Computed values

Experimentally, CoB (Pnma) has a band gap of 0 eV (a metal, no gap). CoB (space group Pnma) was studied in LDA, where its calculated band gap equals 0.0 eV.
Within PBE, a sheet of MnBi2Se4 is found to have a largest spin moment on one atom of 4.287 μB.
Within MACE-MPA-0 (machine-learned potential), trigonal Cu2GaO4Sc (space group P-3m1, No. 164) (uniaxial strain ∥ [0001]: +0.8%) is found to have an energy relative to the unstrained cell of 0.701 meV/atom and a uniaxial stress, positive in tension of 2.274 GPa.
As measured, Hf0.5Ti0.5O2 (Pbcn) at ambient pressure has a density of 7.21 g/cm³. Within PBE, orthorhombic ordered Hf0.5Ti0.5O2 (space group Pmmn, No. 59) (10 GPa) is found to have a lattice constant a of 3.442 Å, a lattice constant b of 3.475 Å, a lattice constant c of 10.15 Å, a density of 7.942 g/cm³, a mean distance to the nearest neighbour of 1.977 Å and a shortest distance from Ti to its first shell of neighbours of 1.940 Å.
When unstrained GaN (P63mc) is measured, the highest zone-centre phonon is 692 cm⁻¹ (300 K, inelastic x-ray scattering). wurtzite GaN (space group P63mc) (+2% uniaxial strain along [1-100]) was studied in PBE (remark: without LO-TO splitting), where its top optical phonon equals 648 cm⁻¹.
Within PBEsol, cubic Ca3NbO4 (space group Pm-3m, No. 221) is found to have a shear modulus (Hill average) of 89.63 GPa, a Young's modulus (Hill average) of 223.9 GPa, an elastic constant C11 of 302.6 GPa, an elastic constant C12 of 71.72 GPa, an elastic constant C44 of 75.62 GPa and a highest zone-centre vibration of the computed cell of 470.7 cm⁻¹.
orthorhombic CoCu2Ni (space group Pmm2, No. 25) was studied in MACE-MPA-0 (machine-learned potential), where its volume equals 11 Å³ per atom.
Within HSE06@PBE, a sheet of Hf2SnS3Se3 (+1.5% biaxial strain in its plane) is found to have a calculated smallest direct gap of 1.645 eV.
Within PBE, trigonal ordered Cd0.5Zn0.5S (space group P3m1, No. 156) (biaxially strained by +1.2% in the (0001) plane) is found to have a lattice constant a of 4.050 Å, a lattice constant c of 6.562 Å, a density of 4.309 g/cm³, a mean distance to the nearest neighbour of 2.419 Å, a shortest distance from Zn to its first shell of neighbours of 2.354 Å and a longest distance from Zn to its first shell of neighbours of 2.439 Å.
Experiment gives unstrained MnTe (NiAs type, P63/mmc) an ordered moment of 5 μB (for Mn). Within PBE, MnTe (space group Fm-3m) (+1.5% biaxial strain in the (111) plane) (remark: not the ground state) is found to have a density of states at the Fermi level of 0.721 states/eV per atom, a mean Fermi velocity of 5.220 10⁵ m/s, a spin polarisation near the Fermi level of -33.38 %, a largest spin moment on one atom of 4.040 μB and a mean in-plane stress, positive in tension of 1.265 GPa.
SrGeCO (space group P3m1) was studied in LAK, where its hole mass (harmonic mean over directions) equals 1.924 m_e.
A sheet of GeP (under an in-plane biaxial strain of +0.5%) was studied in PBE0@PBE, where its electron affinity equals 3.4 eV.